{"formula": "Hf5RhRu4", "sg": "P4/mmm", "case": "-2% biaxial strain in the (001) plane", "xc": "PBEsol", "atomic volume [Å^3/atom]": 16}
{"formula": "trigonal Hf3S4Te2", "sg": "P3m1, no. 156", "xc": "rev-vdW-DF2", "atomic volume [Å^3/atom]": 24}
{"formula": "Al5BNP3As2", "sg": "Pm", "xc": "PET-MAD-S 1.6 (machine-learned potential)", "atomic volume [Å^3/atom]": 18}
{"formula": "monoclinic Cs2UO2Cl4", "sg": "C2/m, no. 12", "case": "+4.5% biaxial strain parallel to (010)", "xc": "PBEsol", "atomic volume [Å^3/atom]": 30, "observed": "unstrained Cs2UO2Cl4 (C2/m): volume = 28.58 Å³/atom (100 K, diffraction)"}
{"formula": "CaGe2O5", "sg": "P-1", "case": "-0.75% biaxial strain in the (001) plane", "xc": "PBEsol", "atomic volume [Å^3/atom]": 11, "observed": "unstrained CaGe2O5 (P-1): volume = 11.35 Å³/atom (diffraction)"}
{"formula": "Cd2GeSe4", "sg": "I-42m", "xc": "PBEsol", "atomic volume [Å^3/atom]": 27}
{"formula": "cubic Lu4P3Bi", "sg": "Pm-3m, no. 221", "xc": "LDA", "atomic volume [Å^3/atom]": 22}
{"formula": "HfZrCoSi2", "sg": "C2/m", "xc": "PET-OMat-S (machine-learned potential)", "atomic volume [Å^3/atom]": 16}
{"formula": "orthorhombic TiCu2", "sg": "Cmcm, no. 63", "xc": "PET-OMat-S (machine-learned potential)", "atomic volume [Å^3/atom]": 13}
{"formula": "Ag2CuSn", "sg": "P4/mmm", "xc": "HSE06", "atomic volume [Å^3/atom]": 18}
{"formula": "W2B", "sg": "I4/mcm", "case": "at 6 GPa", "xc": "HSE06", "atomic volume [Å^3/atom]": 12, "observed": "W2B (I4/mcm) at ambient pressure: volume = 12.26 Å³/atom (diffraction)"}
{"formula": "monoclinic Ta5Al", "sg": "C2/m, no. 12", "case": "under 3 GPa", "xc": "HISS", "atomic volume [Å^3/atom]": 18}
{"formula": "rhombohedral C4Cl3CoO4Pb", "sg": "R3, no. 146", "xc": "LDA+U", "atomic volume [Å^3/atom]": 18}
{"formula": "orthorhombic ordered EuMg0.5Zn0.5Al3", "sg": "C222, no. 21", "case": "-1.5% biaxial strain parallel to (100)", "xc": "r²SCAN", "atomic volume [Å^3/atom]": 21}
{"formula": "SnZnSe2", "sg": "P3m1", "xc": "r²SCAN+D3(BJ)", "atomic volume [Å^3/atom]": 27}
{"formula": "trigonal ordered Cd0.125Zn0.875O", "sg": "P3m1, no. 156", "xc": "HSE06", "atomic volume [Å^3/atom]": 13}
{"formula": "trigonal HfW2S8", "sg": "P-3m1, no. 164", "xc": "rev-vdW-DF2", "atomic volume [Å^3/atom]": 25}
{"formula": "orthorhombic Rh3Au", "sg": "Cmmm, no. 65", "xc": "PET-OMAD-S (machine-learned potential)", "atomic volume [Å^3/atom]": 14}
{"formula": "monoclinic Cd4ZnHgSe5Te", "sg": "Cm, no. 8", "case": "under uniaxial strain of -1.5% in the [001] direction", "xc": "PET-OMat-S (machine-learned potential)", "atomic volume [Å^3/atom]": 30}
{"formula": "hexagonal Mg3GaN3", "sg": "P6_3/mmc, no. 194", "xc": "PET-OMat-S (machine-learned potential)", "atomic volume [Å^3/atom]": 14}
{"formula": "orthorhombic RePd5", "sg": "Cmmm, no. 65", "case": "+2.4% biaxial strain parallel to (001)", "xc": "r²SCAN", "atomic volume [Å^3/atom]": 15}
{"formula": "tetragonal Sn2CdS3", "sg": "I4/mmm, no. 139", "case": "I4mm site ordering", "xc": "PBEsol", "atomic volume [Å^3/atom]": 23}
{"formula": "Mn4GeC2As", "sg": "P-6m2", "xc": "HSEsol", "remark": "doubtful", "atomic volume [Å^3/atom]": 12}
{"formula": "rhombohedral CuGeSbSe", "sg": "R3m, no. 160", "xc": "r²SCAN", "atomic volume [Å^3/atom]": 24}
{"formula": "rhombohedral ordered Mg0.5Zn0.5O", "sg": "R3m, no. 160", "xc": "SevenNet-0 (machine-learned potential)", "atomic volume [Å^3/atom]": 12}
{"formula": "monoclinic Pd3TaTeSe7", "sg": "Pm, no. 6", "xc": "HSE06+D3(BJ)", "atomic volume [Å^3/atom]": 20}
{"formula": "tetragonal BeAg2F4", "sg": "I-42m, no. 121", "xc": "PET-MAD-S 1.6 (machine-learned potential)", "atomic volume [Å^3/atom]": 14}
{"formula": "monoclinic C28H16N2", "sg": "C2/c, no. 15", "xc": "r²SCAN+D3(BJ)-ATM", "atomic volume [Å^3/atom]": 10, "observed": "volume = 10.38 Å³/atom (190 K, diffraction)"}
{"formula": "rhombohedral Al4B3P3As4", "sg": "R3m, no. 160", "case": "under uniaxial strain of -0.75% in the [0001] direction", "xc": "MACE-MPA-0 (machine-learned potential)", "atomic volume [Å^3/atom]": 18}
{"formula": "rock-salt TaC", "sg": "Fm-3m", "case": "-0.8% uniaxial strain along [110]", "xc": "PBEsol", "atomic volume [Å^3/atom]": 11, "observed": "unstrained TaC (Fm-3m): volume = 11.04 Å³/atom (diffraction)"}
{"formula": "monoclinic Sn2Pb7Si", "sg": "Cm, no. 8", "xc": "MACE-MPA-0 (machine-learned potential)", "atomic volume [Å^3/atom]": 38}
{"formula": "27H-SiC", "sg": "P3m1, no. 156", "case": "under uniaxial strain of +1% in the [11-20] direction", "xc": "HSE06", "atomic volume [Å^3/atom]": 10, "observed": "unstrained SiC (R3m): volume = 10.33 Å³/atom (diffraction)"}